DFT results

Measurements on C36H22Br3N10 (P-1) at ambient pressure find a volume of 12.88 Å³/atom (293 K, diffraction). HSE06+D3(BJ) gives C36H22Br3N10 (P-1, triclinic) (at 0.5 GPa) a volume of 11.3 Å³ per atom.

DFT (r2SCAN) predicts that Ti6Ge2Pt (P-62m, hexagonal) has a formation energy of -0.67 eV per atom.

DD-RSH-CAM predicts that tetrafluorobenzene (P21/c, monoclinic) (at 4 GPa) has a theoretical smallest direct gap of 7.305 eV.

PET-OMat-S (machine-learned potential) gives Ta3TiMn8Al4 (Pm-3m) a formation energy of -0.35 eV per atom.

DFT (r2SCAN) gives GaIn5N2As4 (Cm, monoclinic) (-3% biaxial strain in the (010) plane, other dimensions held) an energy relative to the unstrained cell of 23.16 meV/atom and a mean in-plane stress, positive in tension of -5.646 GPa.

hybrid DFT (HSE06) predicts that MnGa4CuSe8 (R3m, rhombohedral) (+4.5% biaxial strain in the (0001) plane, other dimensions held) has a theoretical band gap of 0.00 eV.

EAM (force field) predicts that CuCo4 (R-3m, rhombohedral) has an elastic constant C44 of 51.61 GPa, a Poisson's ratio (Hill average) of 0.332, a longitudinal speed of sound in a polycrystal of 5.240 km/s, a transverse speed of sound in a polycrystal of 2.628 km/s and an elastic Debye temperature of 391.3 K.

HSE06+D3 gives C28H26Pb2 (P-1) a theoretical band gap of 1.49 eV.

MACE-MPA-0 (machine-learned potential) gives Pd6RhCr (P4/mmm, tetragonal) an elastic constant C44 of 93.53 GPa, a Poisson's ratio (Hill average) of 0.314, a longitudinal speed of sound in a polycrystal of 4.714 km/s, a transverse speed of sound in a polycrystal of 2.456 km/s and an elastic Debye temperature of 330.9 K.

rev-vdW-DF2 predicts that GePoTe (P21/m, monoclinic) has a density of 7.543 g/cm³, a mean distance to the nearest neighbour of 2.825 Å, a lattice constant a of 6.128 Å, a lattice constant b of 4.126 Å, a lattice constant c of 7.228 Å and a β of the conventional cell of 99.58 °.

DFT (r2SCAN) gives Re8Ge (I4/mmm, tetragonal) a formation energy of 0.12 eV per atom.

MS-B86bl gives NiAgSn6 (R-3) (remark: doubtful: it includes the strain energy of another functional's geometry) a formation energy of -0.02 eV per atom.